Calculated properties

We ran r²SCAN+rVV10 on Ge1 Hf1 Ru2 [Fm$\bar{3}$m, cubic] and found that its shear modulus of elasticity is 116 GPa and its modulus of elasticity in tension is 301 GPa.

When Bi3 Nb2 O11 Sr1 Te1 Y1 [P2$_1$, monoclinic] is calculated with r²SCANh, the volume per atom is 15.5 A^3/atom.

We ran r²SCAN on the (211) cubic SrVO$_3$ surface [Pm$\bar{3}$m, cubic] and found that its specific surface energy is 1.02 J/m².

When zinc sulphide (ZnS) [P6$_3$/mmc, hexagonal] is calculated with HSE, the volume per atom is 20.1 A^3/atom. When ZnS (P63mc) is measured, the volume is 19.81 Å³/atom (diffraction).

When CsRbBi2 [P212121] is calculated with r²SCAN, the ΔH$_f$ is -0.51 eV/atom.

We ran r²SCAN+rVV10 on the (151) Pd1 Si2 Y1 surface [Cmcm, orthorhombic] and found that its specific surface energy is 1.52 J/m².

We ran HSE on K1 Si1 Te4 Tl1 Zn1 [I222, orthorhombic] and found that its computed minimum direct band gap is 2.24 eV, its computed band gap including spin-orbit coupling is 1.85 eV, its theoretical density is 5.54 g/cc and its E$_{compound}$ − E$_{competing}$ phases is 9 meV/atom.

We ran linear response in r²SCAN on S8 Sc7 [Fm$\bar{3}$m, cubic] (spin-orbit: if heavy) and found that its electron-phonon coupling constant λ is 0.41.

When N8 Nb1 Zr6 [P4$_3$32, cubic] is calculated with r²SCAN, the theoretical density is 6.72 g/cc, the E$_{compound}$ − E$_{competing}$ phases is 34 meV/atom, the atomization energy per atom is 7.02 eV/atom and the total density of states (TDOS) at E$_F$ is 0.39 per eV per atom.

We ran r²SCAN+rVV10 on In4Ge4Si4AsP3 [Cm] and found that its theoretical density is 4.57 g/cc, its E$_{compound}$ − E$_{competing}$ phases is 28 meV/atom and its atomization energy per atom is 3.89 eV/atom.

We ran r²SCAN's bands fitted to HSE06's (with spin-orbit coupling) on Li6BaBi2Te [R3m] (temperature: 600, bands: hse06, carriers: electrons, doping: 19) and found that its band gap used in the calculation (HSE06 with spin-orbit coupling) is 0.32 eV.

We ran HSE on Ca4SnO6 [R-3c] and found that its computed minimum direct band gap is 5.36 eV, its computed band gap including spin-orbit coupling is 5.18 eV, its theoretical density is 4.21 g/cc and its E$_{compound}$ − E$_{competing}$ phases is 97 meV/atom.

When Co7 Pt1 [P$\bar{6}$m2, hexagonal] is calculated with r²SCAN, the volume per atom is 11.4 A^3/atom.

We ran r²SCAN on Ba2Bi3 [I-43d] and found that its ΔH$_f$ is -0.72 eV/atom.

When S3 Ta1 Tl1 [Pnma, orthorhombic] (temperature: 300) is calculated with derived from AMSET without the carriers' screening of phonons (r²SCAN's bands fitted to HSE06's, with spin-orbit coupling), and from the phonons' Boltzmann equation (r²SCAN+rVV10), the dimensionless figure of merit at 600 K, optimised over electron concentration, with the phonon thermal conductivity scaled from 300 K is 0.37.

When C5 Cl4 Hf7 [P$\bar{3}$m1, trigonal] is calculated with r²SCAN, the ΔH$_f$ is -1.44 eV/atom.

When Al2 As4 Hg1 Sn1 [I$\bar{4}$2m, tetragonal] (temperature: 300, grain: 50) is calculated with HSE, the highest principal lattice thermal conductivity at 300 K from the Peierls–Boltzmann equation with the HSE06 hybrid functional is 7.35 W m-1 K-1, the κ$_L$,avg (300 K, isotopically pure, BTE, HSE06) is 6.69 W m-1 K-1, the fractional four-phonon scattering rate Γ$_4$/Γ$_{tot}$ of heat-carrying phonons at 300 K from the HSE06 Boltzmann transport equation (BTE) is 17.1 %, the Λ$_{50}$ at 300 K (phonon BTE, HSE06) is 85.5 nm, the κ$_{lat}$ (a axis, 300 K, HSE06 BTE) is 7.35 W m-1 K-1 and the lattice thermal conductivity along the b axis at 300 K from the Boltzmann transport equation with HSE06 is 7.35 W m-1 K-1.

We ran r²SCAN on Li4 N2 O1 [Imm2, orthorhombic] and found that its theoretical density is 1.83 g/cc, its E$_{compound}$ − E$_{competing}$ phases is 160 meV/atom, its atomization energy per atom is 3.59 eV/atom and its total density of states (TDOS) at E$_F$ is 0.07 per eV per atom.

When Al1 Ge1 W1 [C2/c, monoclinic] is calculated with r²SCAN, the volume per atom is 15.0 A^3/atom.

When CdSnO3 [Pnma] is calculated with r²SCAN, the volume per atom is 12.1 A^3/atom.

When Al3 N4 Sc1 [Pmn2$_1$, orthorhombic] is calculated with r²SCAN, the ΔH$_f$ is -1.66 eV/atom.

When Li1 Lu1 O2 [P3m1, trigonal] is calculated with r²SCAN, the shear modulus of elasticity is 47 GPa and the modulus of elasticity in tension is 123 GPa.

When the (0001) Na1 O2 Ta1 surface [P6$_3$/mmc, hexagonal] is calculated with r²SCAN, the specific surface energy is 1.02 J/m².

We ran r²SCAN+U on NiTa2O6 [P42/mnm] and found that its computed minimum direct band gap is 3.46 eV and its computed band gap including spin-orbit coupling is 3.37 eV.

We ran Boltzmann equation in r²SCAN+U on Lu2Mn2O7 [Fd-3m] (temperature: 300) (remark: without scattering by spins) and found that its average lattice thermal conductivity at 300 K (r2SCAN+U) is 4.47 W m-1 K-1, its κ$_{lat}$ along the lowest-conductivity axis (T = 300 K, BTE, r²SCAN+U) is 4.47 W m-1 K-1 and its κ$_{lat}$ anisotropy ratio (max/min) at 300 K from BTE calculations using r2SCAN with a Hubbard U correction is 1.00.

We ran r²SCAN on La2Bi4O9 [C2] and found that its optical dielectric constant calculated with r2SCAN is 5.50.

We ran r²SCAN on sodium titanium disulfide (NaTiS$_2$) [P6$_3$/mmc, hexagonal] and found that its volume per atom is 18.5 A^3/atom. In experiments on NaTiS2 (R-3m), the volume is 17.87 Å³/atom (diffraction).

When Cu1 Nb1 O5 Ti1 [P2$_1$/c, monoclinic] (no spin) is calculated with HSE, the ΔH$_f$ is -2.47 eV/atom.

When CsLiMg3Bi2Se [Aem2] is calculated with HSE, the computed energy gap is 1.63 eV.

When Be4 Hg3 Te7 [C2, monoclinic] is calculated with r²SCAN, the net magnetic moment μ is 0.00 μB/atom.

When lead metatantalate (PbTa$_2$O$_6$) [Pnma, orthorhombic] (temperature: 300) is calculated with r²SCAN, the r2SCAN Boltzmann-transport lattice thermal conductivity κ$_l$ along the best-conducting direction at 300 K is 4.58 W m-1 K-1, the average lattice thermal conductivity κ$_L$ at 300 K without isotope scattering (Boltzmann transport equation, r2SCAN) is 2.76 W m-1 K-1, the 4ph scattering rate Γ$_{4ph}$ normalised by the total rate for heat-carrying modes at 300 K (BTE with r2SCAN force constants) is 11.3 %, the Λ$_{50}$ at 300 K (phonon BTE, r2SCAN) is 5.9 nm, the aa component of the lattice thermal conductivity tensor at 300 K (BTE with r2SCAN force constants) is 1.99 W m-1 K-1 and the b-axis lattice thermal conductivity at 300 K from the Boltzmann transport equation with r2SCAN is 4.58 W m-1 K-1.

We ran r²SCAN+DMFT at 600 K with no U on the anions, paramagnetic, at long wavelengths on Al1 Co2 Rh3 S8 [P4$_3$32, cubic] and found that its n(ω→0) from DMFT is 3.57.